Computed values

Crystal  Symmetry  Case  Theory  Remark  Result  measured
PPd2  Cmc21, orthorhombic  -  r2SCAN  -  density of electronic states g(E) within roughly 0.4 eV on either side of the Fermi level 0.339 states/eV per atom  -
Se2Te  C2, monoclinic  Sb-for-Te substitution (SbTe), 1 in 8  HSE06+D3(BJ)  -  calculated largest E_g near the Fermi energy 0.339 eV; calculated highest occupied to lowest unoccupied eigenvalue gap 0.000 eV  -
B1 CdO  -  -  r2SCAN  doubtful: two programs disagree under PBEsol  real part of the complex refractive index at 193 nm 2.026  refractive index 2.49 (at 671 nm, lithium light)
MoPd5  Cmmm, orthorhombic  (0 1 0) facet, 17.4 Å film  r2SCAN+SOC  -  density of electronic states g(E) within roughly 0.2 eV on either side of the Fermi level 0.845 states/eV per atom  -